Computed values

We ran PBEsol on CdMnPI (space group Cm) ((001) plane strained biaxially by -1%) and found that its net spin moment is 0.00 Bohr magnetons per atom.
When Nb (columbium) is calculated with CHGNet 0.3.0 (machine-learned potential), the bulk modulus is 132 GPa. Experimentally, Nb (Im-3m) has a bulk modulus of 170.2 GPa (298 K, isothermal).
When Ge2Si (space group I-4m2) is calculated with r²SCAN, the electron band mass is 0.24 m0.
We ran PBE on Ba2InNbO6 (barium indium niobate) (space group Amm2) and found that its V/N is 15.2 Å^3/atom.
We ran PBE on TiO2 (titanium(IV) oxide) (space group P3_221) ((0001) plane strained biaxially by -0.8%) and found that its calculated min. direct gap is 3.410 eV. Experimentally, unstrained TiO2 (anatase, I41/amd) has a smallest direct gap of 3.5 eV.
When Sn2SbTaO6 (space group P4/mmm) (8 GPa) is calculated with r²SCAN, the electronic density of states near the Fermi level (within about 0.2 eV) is 0.243 states/eV per atom.
When WCrCN (space group I-4m2) is calculated with PET-OMat-S (machine-learned potential), the V/N is 9.7 Å^3/atom.
We ran PBE on Ni2CuIn (space group Amm2) (remark: doubtful: it includes the strain energy of another functional's geometry) and found that its enthalpy of formation is -0.04 eV atom⁻¹.
When indium aluminum nitride (InAlN2) (space group Cm) (+3% strain along the [100] axis, no transverse cell relaxation) is calculated with LDA, the mean nearest-neighbor separation is 1.961 angstrom, the shortest center-to-vertex distance in the In coordination polyhedron is 2.096 angstrom and the longest center-to-vertex distance in the In coordination polyhedron is 2.170 angstrom.
When magnesium copper nitride (MgCu2N2) (space group P-3m1) is calculated with PBE, the elastic stiffness c33 is 135.0 GPa, the elastic stiffness c44 is 56.79 GPa, the isotropic Poisson ratio (VRH) is 0.315, the aggregate compressional wave velocity VP is 5.781 km/s, the vt (polycrystal) is 3.005 km/s and the Debye temperature (elastic) is 455.0 K.
When PrBi2O4I (space group P4/mmm) (4 GPa) is calculated with PBEsol, the unit cell dimension a is 3.927 angstrom, the c lattice constant is 9.077 angstrom, the volumetric mass density is 8.895 g cm⁻³, the mean nearest-neighbor separation is 2.415 angstrom, the shortest center-to-vertex distance in the Bi coordination polyhedron is 2.242 angstrom and the longest center-to-vertex distance in the Bi coordination polyhedron is 2.242 angstrom. In experiments on PrBi2O4I (P4/mmm) at ambient pressure, a = 3.969, c = 9.619 Å (diffraction).
We ran PBE on lanthanum iridium germanide (LaIrGe3) (space group I4mm) and found that its V/N is 20.4 Å^3/atom.
We ran PBEsol on intermetallic CdAg (space group P-6m2) (with the lattice vectors of CdZn) and found that its calculated bandgap energy is 0.00 eV. Experiment gives unstrained CdAg (Pm-3m) a band gap of 0 eV (metallic, no gap).
When Al4TeSe2S (space group P3m1) ([1-100] axis strained uniaxially by -1.6%) is calculated with LDA (remark: doubtful: the gap is so narrow that the bands may be inverted), the electron band mass is 0.45 m0.
When hafnium titanium niobium nitride (HfTiNb2N4) (space group Pmm2) ((001) plane strained biaxially by -0.75%) is calculated with PBEsol, the V/N is 10.4 Å^3/atom.
We ran PBEsol on zirconium hafnium oxide (ZrHfO4) (space group P-4m2) and found that its G_VRH is 74.96 GPa, its Hill-averaged Young's modulus is 199.8 GPa, its elastic stiffness c11 is 387.1 GPa, its elastic stiffness c12 is 234.4 GPa and its elastic stiffness c13 is 68.18 GPa.
When TaMo3N4 (space group R-3m) is calculated with PBE, the V/N is 10.4 Å^3/atom.
We ran PET-OMat-S (machine-learned potential) on nickel cadmium germanide (NiCdGe8) (space group C222) and found that its enthalpy of formation is 0.15 eV atom⁻¹.
When hafnium zirconium titanium nitride (HfZrTiN3) (space group P3m1) ([0001] axis strained uniaxially by -2%) is calculated with PET-MAD-S 1.6 (machine-learned potential), the total energy per atom referenced to zero strain is 3.910 meV/atom and the σ (uniaxial, tension positive) is -5.637 GPa.
We ran HSE06 on a 2D slab of gadolinium lanthanum bromide (GdLaBr6) and found that its maximum local spin moment is 6.864 μB.
When yttrium gold silicide (YAu2Si2) (space group I4/mmm) is calculated with PBEsol, the volumetric mass density is 9.948 g cm⁻³, the mean nearest-neighbor separation is 2.563 angstrom, the unit cell dimension a is 4.214 angstrom, the c lattice constant is 10.13 angstrom and the mean distance between the gold site and the 4 closest atoms is 2.524 angstrom. Experimentally, YAu2Si2 (I4/mmm) has a = 4.23, c = 10.18 Å (ThCr2Si2 type, X-ray powder diffraction).
When Ge2ZrTiO6 (space group I4mm) is calculated with LDA, the enthalpy of formation is -2.48 eV atom⁻¹.
When GeBi2Sb2Te7 (space group P3m1) is calculated with rVV10 (remark: doubtful: it includes the strain energy of another functional's geometry), the enthalpy of formation is -0.15 eV atom⁻¹.
We ran PBE+D3 on a 2D slab of cadmium lead oxide (CdPbO2) (biaxial in-plane strain ε = -1%) and found that its calculated min. direct gap is 2.695 eV.
When α-gallium(III) arsenate ((0001) plane strained biaxially by -1%) is calculated with SevenNet-l3i5 (machine-learned potential), the V/N is 14.4 Å^3/atom. In experiments on unstrained GaAsO4 (P3121), the volume is 13.63 Å³/atom (293 K, diffraction).
We ran HSE06@PBE on indium gallium aluminum oxide (InGa2AlO6) (space group R3) ((0001) plane strained biaxially by +1%) and found that its calculated min. direct gap is 3.947 eV.
We ran SevenNet-l3i5 (machine-learned potential) on Cr (elemental chromium) (space group Im-3m) and found that its V/N is 11.6 Å^3/atom. In the lab, it shows a volume of 11.99 Å³/atom (diffraction).
We ran MS2 on WMoO6 (space group Pmm2) (remark: doubtful) and found that its electron band mass is 0.24 m0.
When intermetallic AuAg (space group P-6m2) is calculated with PET-OMat-S (machine-learned potential), the V/N is 17.9 Å^3/atom.
We ran LDA on SnSi3O8 (space group R3m) and found that its electron band mass is 0.77 m0.
We ran MS2 on tetragonal BaFe2As2 (space group I4/mmm) (+2% biaxial strain in the (001) plane) and found that its calculated bandgap energy is 0.00 eV. In the lab, unstrained BaFe2As2 (phase not stated) shows a band gap of 0 eV (a metal, no gap).
We ran PBE on manganese tin nitride (MnSnN2) (space group C2/m) ((010) plane strained biaxially by +1.6%) and found that its unit cell dimension a is 5.632 angstrom, its lattice parameter b is 3.205 angstrom, its c lattice constant is 5.704 angstrom, its volumetric mass density is 6.876 g cm⁻³, its mean nearest-neighbor separation is 2.278 angstrom and its shortest center-to-vertex distance in the N coordination polyhedron is 2.258 angstrom.